1. Ti₃Mn₄Al (#123): r2SCAN (ρλ)_max (worst transport axis) 160 ×10⁻¹⁶ Ω m²
2. Rh₃Zn₂Ga (#65): r2SCAN average Bader volume of Rh 16.2 Å³, average Bader volume of Zn 10.4 Å³, average Bader volume of Ga 10.7 Å³
3. Sc₅ZrIn₄ (#123): r2SCAN ε_2 at 0.5 eV excluding the intraband (Drude) term 56, ε_2 at 0.75 eV excluding the intraband (Drude) term 40, ε_2 at 1 eV excluding the intraband (Drude) term 28, ε_2 at 1.25 eV excluding the intraband (Drude) term 21, ε_2 at 1.5 eV excluding the intraband (Drude) term 18, ε_2 at 2 eV excluding the intraband (Drude) term 16
4. Sc₃AlO₆ (#36): HSE06 calculated E_g 5.99 eV
5. Li₄Ta₃NbO₁₂ (#146): r2SCAN r2SCAN-calculated gap in the absence of spin-orbit effects 4.15 eV; vs experiment: LiNb0.25Ta0.75O3 (alloy, R3c): band gap 4.18 eV (diffuse reflectance)
6. SrMgRu₂O₈ (#164): r2SCAN rigidity modulus 18.1 GPa, Young's modulus E 49.2 GPa, Poisson's ratio ν 0.36, density 3.87 g/cc, bulk modulus B 59.2 GPa, universal elastic anisotropy index 0.92
7. Pd₄PtZn₅ (#123): r2SCAN 450 nm reflectance 49 %, 550 nm reflectance 56 %, 633 nm reflectance 61 %, 650 nm reflectance 62 %
8. LaTiTa₃O₁₁ (#5): r2SCAN electron effective mass m_e* at 5° to [101] 3.0 m₀, effective mass of electrons at an angle of 21° to the crystallographic a axis 13 m₀, m_e*[010] 19 m₀
9. KP₃O₈ (#147): r2SCAN m_n* parallel to the (001) plane 0.66 m₀, electron m* (∥ c) 0.60 m₀
10. Mg₅VO₆ (#12): r2SCAN+U hull distance 10 meV/atom, density 3.93 g/cc
11. manganese borohydride (#142): HSE06 calculated E_g 5.34 eV
12. U₃Ru₄Al₁₂ (#194): r2SCAN minimum ruthenium–aluminum bond distance d_min 2.36 Å, minimum uranium–aluminum bond distance d_min 3.01 Å
13. BaNi4Ga6 (P-6m2): r2SCAN unscreened intraband plasma energy 4.57 eV, lowest principal unscreened plasma frequency 3.13 eV, lowest bulk plasmon energy 12.68 eV, quasi-static Q_LSPR (−ε_1/ε_2) at 633 nm 0.58, fraction of incident sunlight absorbed by an opaque specimen 36 %, visible transmittance T_vis at a film thickness of 10 nm 30 %
14. Na₂Pb₂USe₆ (#12): r2SCAN+rVV10 splitting of the top two valence bands 0.36 eV
15. SrCu₂Al₃ (#191): r2SCAN calculated E_g 0.00 eV
16. Ba₆BiP₂I₃ (#12): r2SCAN+rVV10 P 3p orbital occupancy per atom 5.0, barycentre of the filled part of the P 3p band referenced to the valence band edge E_v -0.97 eV, I 5p orbital occupancy per atom 5.7, barycentre of the filled part of the I 5p band referenced to the valence band edge E_v -4.07 eV